Computed values

Q: What does GLLB-SC give for Zn2As3I [C2/c] (+0.75% uniaxial strain along [010])?
A: The theoretical smallest valence-to-conduction band gap at the same k-point is 1.778 eV.

In the lab, unstrained Y2O3 (cubic, Ia-3) shows a band gap of 5.6 eV.
Task: estimate the HSE06@PBE result for Y2O3 [P-421c, #114] ((110) in-plane biaxial strain of +2.4%).
Answer: theoretical smallest valence-to-conduction band gap at the same k-point 4.901 eV

Q: What does revPBE give for LaSb5O12 [R-3m, #166] ((0001) in-plane biaxial strain of -2.4%)?
A: The theoretical smallest valence-to-conduction band gap at the same k-point is 2.635 eV.

Q: What does revPBE give for ScYO3 [P63/mmc, #194] ((10-10) in-plane biaxial strain of +2.4%)?
A: The theoretical smallest valence-to-conduction band gap at the same k-point is 3.262 eV.

Q: What does PBE+D3(BJ) give for ordered HfS1.2Se0.8 [P-3m1, #164] (P-3m1-ordered, unlike-pair fraction 10%) (remark: doubtful: the gap is so narrow that the bands may be crossed or inverted)?
A: The theoretical smallest valence-to-conduction band gap at the same k-point is 0.867 eV.

Task: estimate the hybrid DFT (HSE06) result for a 2D sheet of PtS2.
Answer: theoretical smallest valence-to-conduction band gap at the same k-point 2.840 eV

When TlBr (Pm-3m) is measured, the smallest direct gap is 3.05 eV (optical).
Task: estimate the optB86b-vdW result for CsCl-type TlBr [Pm-3m].
Answer: theoretical smallest valence-to-conduction band gap at the same k-point 1.819 eV

Task: estimate the hybrid DFT (HSE06) result for 2H-InCuO2 [P63/mmc, #194].
Answer: theoretical smallest valence-to-conduction band gap at the same k-point 2.417 eV

Q: What does WC give for Al2Ga3InN6 [P3m1, #156] ((0001) in-plane biaxial strain of +1.2%)?
A: The theoretical smallest valence-to-conduction band gap at the same k-point is 0.968 eV.

Task: estimate the GLLB-SC result for Cd3SnBr8 [P-6m2, #187] (constrained to the SnGe3Br8 lattice).
Answer: theoretical smallest valence-to-conduction band gap at the same k-point 2.999 eV

Q: What does DFT-PBEsol give for Al4CdMgO8 [F-43m, #216]?
A: The theoretical smallest valence-to-conduction band gap at the same k-point is 3.565 eV.

Task: estimate the DFT-PBEsol result for Ga6P2As3Sb [Cm, #8] (+2.25% [100]/[010] shear strain) (remark: doubtful: the gap is so narrow that the bands may be crossed or inverted).
Answer: theoretical smallest valence-to-conduction band gap at the same k-point 0.141 eV

As measured, GeO2 (rutile, P42/mnm) has a band gap of 4.68 eV (10 K, optical absorption).
Task: estimate the HSE06@PBE result for beta-quartz GeO2 [P6222, #180].
Answer: theoretical smallest valence-to-conduction band gap at the same k-point 4.894 eV

Measurements on Al0.5In0.5N (alloy, wurtzite, P63mc) find an optical gap of 2.56 eV (film, sputtered on sapphire, degenerate n-type 10^20-10^21 cm-3, Burstein-Moss shifted).
Q: What does DFT (r2SCAN) give for InAlN2 [P3m1]?
A: The theoretical smallest valence-to-conduction band gap at the same k-point is 0.861 eV.

Task: estimate the GW (G0W0 from PBE) result for CsKF2 [P4/mmm] (on the lattice of CsRbF2).
Answer: theoretical smallest valence-to-conduction band gap at the same k-point 8.136 eV

Q: What does hybrid DFT (HSE06) give for Ag3SBr [R32]?
A: The theoretical smallest valence-to-conduction band gap at the same k-point is 1.853 eV.

Q: What does hybrid DFT (HSE06) give for Sc2GaAlO6 [P-6m2] (-3% biaxial strain in the (0001) plane, other dimensions held)?
A: The theoretical smallest valence-to-conduction band gap at the same k-point is 5.801 eV.

Task: estimate the DFT-PBEsol result for Hf4Sr2PbBaO12 [I4/mmm, #139] (P = 15 GPa).
Answer: theoretical smallest valence-to-conduction band gap at the same k-point 3.829 eV

Q: What does SCAN give for AlInSc2N4 [R-3m, #166] (+2% uniaxial deformation along [0001], cell otherwise fixed)?
A: The theoretical smallest valence-to-conduction band gap at the same k-point is 2.460 eV.

Task: estimate the DFT-PBE result for YGaN2 [P3m1] (on the lattice of ScGaN2).
Answer: theoretical smallest valence-to-conduction band gap at the same k-point 1.726 eV

Task: estimate the vdW-DF-cx result for WSTe [R3m, #160] (P = 4 GPa).
Answer: theoretical smallest valence-to-conduction band gap at the same k-point 1.369 eV

Q: What does HSE06@PBE give for Zn3Cs2N2Se [P6/mmm, #191] (P = 3 GPa)?
A: The theoretical smallest valence-to-conduction band gap at the same k-point is 1.287 eV.

Measurements on Ti2SrBaO6 (alloy, Pm-3m) find a smallest direct gap of 3.96 eV (film, optical transmittance).
Task: estimate the DFT-PBE result for Ti2SrBaO6 [R3m, #160].
Answer: theoretical smallest valence-to-conduction band gap at the same k-point 2.335 eV

Task: estimate the DFT-PBEsol result for Ti2HfBaO7 [Imma, #74].
Answer: theoretical smallest valence-to-conduction band gap at the same k-point 2.557 eV